Computed values

With HSE06, we obtain for ScAsO3 in R3c a computed VBM–CBM gap of 2.15 eV.
Calculations on LaAsSe in Pnma with PBE yield a computed VBM–CBM gap of 0.33 eV.
Calculations on Tl2HgSnSe4 in I-42m with HSE06 yield a computed VBM–CBM gap of 1.13 eV. Experimentally, it has a band gap of 1.26 eV.
Calculations on BaBeSi2Te6 in P1 with DD-r²SCANH with spin-orbit coupling yield a computed VBM–CBM gap of 1.91 eV.
With r²SCAN+U, we obtain for CuFe2TiO6 in P1 a computed VBM–CBM gap of 0.99 eV.
Calculations on GaCr3MoSe8 in Cm with PBE yield a computed VBM–CBM gap of 0.06 eV.
With HSE06, we obtain for TlGeCl3 in R3m a computed VBM–CBM gap of 4.99 eV.
With PBE, we obtain for EuIn2 in P63/mmc a computed VBM–CBM gap of 0.00 eV.
Calculations on Li3VO4 in P63mc (start: r²SCAN) with GW (G0W0@r²SCAN) yield a computed VBM–CBM gap of 7.03 eV. In experiments on Li3VO4 (Pmn21), the optical gap is 3.87 eV (single crystal, UV-visible transmission edge).
With HSE06, we obtain for AgBiSe2 in P3m1 a computed VBM–CBM gap of 0.97 eV. Experimentally, AgBiSe2 (P-3m1) has a band gap of 0.6 eV (at an unstated temperature).
Calculations on HfZr2Si3O12 in Fddd with evGW0 yield a computed VBM–CBM gap of 7.78 eV.
Calculations on Rb2SnGeF6 in Pm with HSE06 yield a computed VBM–CBM gap of 4.65 eV.